DFT results

With rev-vdW-DF2, we obtain for a two-dimensional (2D) nanosheet of GeBi₂Te₄ (R3̄m, #166) (2-layer) a cleavage energy of 0.33 J/m². With DFT-PBE, we obtain for a (1 0 0)-oriented CsCNO surface (Pnma, #62) (d_slab = 11.7 Å) an ionization potential of 5.80 eV. With DFT-PBEsol, we obtain for a neutral vacancy on the tungsten sublattice in a sheet of tungsten disulphide (36-atom supercell) a computed widest gap near the Fermi level of 0.871 eV and a computed gap between filled and empty levels of 0.199 eV. Calculations on ordered Na₀.₅Li₀.₅Ta₀.₅Nb₀.₅O₃ (R3, #146) with DFT-PBEsol yield a mean electron mass of 1.23 electron masses. Calculations on Sn₂RbKO₃ (R3̄m, #166) with DFT (LDA) (remark: doubtful: the cell and its end members may not have kept one structure) yield an energy of mixing from Rb2Sn2O3 and K2Sn2O3 in the R-3m structure of 2.724 meV/atom. Calculations on the (110) surface of HfFeSe (F-43m) (6.1 Å film) with DFT-PBE (remark: doubtful) yield a density of states at the Fermi level of 0.373 states/eV per atom. Calculations on a (0 0 1)-oriented WCoP surface (Pnma, #62) (d_slab = 6.7 Å) with DFT (LDA) (remark: doubtful: it includes the strain energy of another functional's geometry) yield a surface energy of 3.00 J/m². With PET-OMat-S (machine-learned potential), we obtain for a (112̄0)-oriented copper gallium disulfide surface (P3m1, #156) (d_slab = 5.6 Å) a surface energy of 0.28 J/m². Calculations on a neutral vacancy on the gallium sublattice in tetragonal GaMn₃ (gallium-rich, 32 atoms/cell) with DFT-PBEsol yield a defect formation energy of 3.13 eV. With DFT-PBE, we obtain for nickel monoaluminide (R3̄m, #166) a density of states within about 0.2 eV of the Fermi level of 0.405 states/eV per atom and a mean Fermi velocity of 6.278 10⁵ m/s. Calculations on a (0 0 1)-oriented iron(III) tantalate surface (P2₁/c, #14) (d_slab = 5.1 Å) with DFT-r2SCAN (remark: not the ground state) yield a mean distance to the nearest neighbour of 1.877 Å, a distance between the film's outermost nuclei of 4.189 Å and a shortest distance between two atoms of 1.859 Å. With PBEsol+D3(BJ), we obtain for the (111) surface of Cu2O (Pn-3m) (9.8 Å film) an electron affinity of 4.31 eV. When Cu2O (cuprite, Pn-3m) is measured, the electron affinity is 3.1 eV (300 K, approximate value). With PBE+D3(BJ), we obtain for a two-dimensional (2D) nanosheet of CuClBr (Cm, #8) (2-layer) a density of states within about 0.2 eV of the Fermi level of 0.765 states/eV per atom. With DFT-PBE, we obtain for a (112̄0)-oriented ordered Ta₀.₅Nb₀.₅N surface (P6̄m2, #187) (d_slab = 7.3 Å) a work function of 4.30 eV. Calculations on a (112̄0)-oriented MnCdTe₂ surface (P3̄m1, #164) (d_slab = 8.3 Å) with revPBE yield a net moment of 1.24 μB per atom. With PBE0@PBE, we obtain for a sheet of Mo2SeS3 (Cm) (2 layers) a computed band gap of 2.29 eV. In the lab, Mo2SeS3 (alloy, P63/mmc) shows an optical gap of 1.79 eV (1 layer, photoluminescence). Calculations on the (110) surface of zinc-blende SiGe (F-43m) (9.9 Å film, hydrogen-capped) with DFT-PBE yield an electron affinity of 3.44 eV. With PET-OMat-S+D3(BJ) (machine-learned potential), we obtain for a neutral lithium interstitial in tetradymite-type Bi₂Se₂Te (pure-element reservoirs, 35-atom supercell) a defect formation energy of -1.45 eV. With DFT-PBE, we obtain for a (1 1 0)-oriented rock-salt zinc(II) oxide surface (d_slab = 10.6 Å) a computed band gap of 0.00 eV. Experimentally, bulk ZnO (hexagonal) has a band gap of 3.2 eV (300 K, direct). With PW91, we obtain for SiTeS (I2₁2₁2₁, #24) a hole mass (harmonic mean over directions) of 0.754 m_e, a shear modulus (Hill average) of 13.60 GPa, a Young's modulus (Hill average) of 32.78 GPa, a highest zone-centre vibration of the computed cell of 484.4 cm⁻¹, an energy of mixing from SiS2 and SiTe2 in the I-42d structure of 32.56 meV/atom and a Poisson's ratio (Hill average) of 0.205. Calculations on tantalum incorporated on the titanium sublattice in ordered BaZr₀.₅Ti₀.₅O₃ (Amm2, #38) (1-in-4 replacement) with SevenNet-0 (machine-learned potential) yield a substitution energy of 0.29 eV. Calculations on a two-dimensional (2D) nanosheet of In₃Se₂S with DFT-PBE (remark: doubtful) yield an electron affinity of 4.52 eV. Calculations on a (111) film of Ag3Au (about 9 Å thick, with Sn for the outermost Au) with DFT-PBEsol yield a work function of 4.39 eV. With DFT-PBE, we obtain for ordered Cd₀.₅Hg₀.₅Se₀.₅Te₀.₅ (P3m1, #156) a bulk modulus of 38 GPa. With DFT-PBE, we obtain for ZnPd₂ (Pnma, #62) a density of states within about 0.4 eV of the Fermi level of 0.356 states/eV per atom. With DFT (LDA), we obtain for the (100) surface of SrCu2O3 (Cmmm) (3.9 Å film) a work function of 4.80 eV. With PET-OMAD-S (machine-learned potential), we obtain for a (0 1 0)-oriented Si₂GeN₄ surface (P2₁/m, #11) (d_slab = 5.9 Å) a surface energy of 2.48 J/m². With PET-OMAD-S (machine-learned potential), we obtain for a neutral vacancy on the titanium sublattice (next to 2 Ge and 8 Si) in ordered TiGe₀.₅Si₁.₅ (C2, #5) (pure-element reservoirs, 36-atom supercell) a defect formation energy of 3.75 eV. With PBE+rVV10L, we obtain for RuWN (P4/nmm, #129) a density of states within about 0.2 eV of the Fermi level of 0.722 states/eV per atom. Calculations on disodium tellurite (P3̄, #147) with DFT-PBE yield a mean electron mass of 1.10 electron masses. Calculations on Sn substituting for Ga in Fe3Ga (P4/mmm) (under -0.75% of biaxial strain in the (001) plane, 1 in 8) with MACE-MPA-0 (machine-learned potential) yield a substitution energy of 1.04 eV. With TPSS, we obtain for a neutral Ir interstitial in fcc Ir (Fm-3m) (27-atom cell, from the pure elements) (remark: doubtful: it includes the strain energy of another functional's geometry) a defect formation energy of 11.89 eV.